Experiment gives Y3Fe5O12 (Ia-3d) a volume of 11.79 Å³/atom (diffraction). At the r2SCAN level, Y3Fe5O12 in Ia-3d shows a volume of 11.8 Å³ per atom.

As measured, CsErTe3Zn (Cmcm) has a volume of 35.01 Å³/atom (153 K, diffraction). At the revPBE+D3 level, CsErTe3Zn in Cmcm shows a volume of 34.4 Å³ per atom.

Experiment gives CuLaOSe (P4/nmm) a volume of 18.19 Å³/atom (diffraction). At the optB86b-vdW level, CuLaOSe in P4/nmm shows a volume of 17.8 Å³ per atom.

Measurements on Rb2CO3 (P21/c) find a volume of 17.98 Å³/atom (diffraction). At the r2SCAN+D3 level, Rb2CO3 in P21/c shows a volume of 17.4 Å³ per atom.

Experimentally, IrO2 (P42/mnm) has a volume of 10.68 Å³/atom (diffraction). At the LAK level, rutile IrO2 shows a volume of 10.9 Å³ per atom.

When CuGa3K2Se6 (C2/c) is measured, the volume is 26.18 Å³/atom (293 K, diffraction). According to optB88-vdW, CuGa3K2Se6 in C2/c has a volume of 26.7 Å³ per atom.

According to vdW-DF2, B32 AlLi has a volume of 16.4 Å³ per atom.

In the lab, CdGe2Na2S6 (Cc) shows a volume of 23.93 Å³/atom (293 K, diffraction). According to HSE06, CdGe2Na2S6 in Cc has a volume of 24.6 Å³ per atom.

At the HSEsol level, cubic double perovskite AlNbO6Sr2 shows a volume of 11.5 Å³ per atom.

According to revPBE+D3, B20 AlPt in P213 has a volume of 14.1 Å³ per atom.

Experiment gives Cu6La4MnS10 (P-1) a volume of 19.36 Å³/atom (diffraction). According to MS2, Cu6La4MnS10 in P-1 has a volume of 19.1 Å³ per atom.

According to r2SCAN+rVV10, scacchite (MnCl2) in R-3m has a volume of 22.5 Å³ per atom.

Experiment gives Fe3O4 (Fd-3m) a volume of 10.53 Å³/atom (8 K, diffraction). According to r2SCAN+D3, magnetite (Fe3O4) (remark: D3 may have made this false) has a volume of 10.3 Å³ per atom.

According to revPBE, InNaO2 in R-3m has a volume of 13.3 Å³ per atom.

In experiments on PbTaSe2 (P-6m2), the volume is 23.96 Å³/atom (diffraction). At the BLYP level, PbTaSe2 in P-6m2 shows a volume of 26.8 Å³ per atom.

In the lab, NdB6 (Pm-3m) shows a volume of 10.05 Å³/atom (diffraction). At the revTPSS level, NdB6 in Pm-3m shows a volume of 9.9 Å³ per atom.

In experiments on Na2WO4 (Fd-3m), the volume is 13.59 Å³/atom (298 K, diffraction). At the PBE0 level, Na2WO4 in Fd-3m shows a volume of 13.7 Å³ per atom.

At the r2SCAN level, Heusler Mn2VAl in Fm-3m shows a volume of 13.9 Å³ per atom.

Measurements on Ga2SnGeS6 (Fdd2) find a volume of 23.79 Å³/atom (298 K, diffraction). According to vdW-DF2, Ga2SnGeS6 in Fdd2 has a volume of 26.6 Å³ per atom.

In the lab, AgAlTe2 (I-42d) shows a volume of 29.31 Å³/atom (diffraction). According to RPBE, chalcopyrite AgAlTe2 has a volume of 32.7 Å³ per atom.

Experiment gives ErVO4 (I41/amd) a volume of 13.17 Å³/atom (diffraction). At the rev-vdW-DF2 level, ErVO4 in I41/amd shows a volume of 13.1 Å³ per atom.

According to r2SCANh, ε-FeSi in P213 has a volume of 11.1 Å³ per atom.

When K3Mo10O30 (C2/m) is measured, the volume is 14.08 Å³/atom (diffraction). At the B3LYP level, K3Mo10O30 in C2/m shows a volume of 15.0 Å³ per atom.

When Bi (R-3m) is measured, the volume is 35.38 Å³/atom (diffraction). At the RPBE level, Bi-I shows a volume of 39.2 Å³ per atom.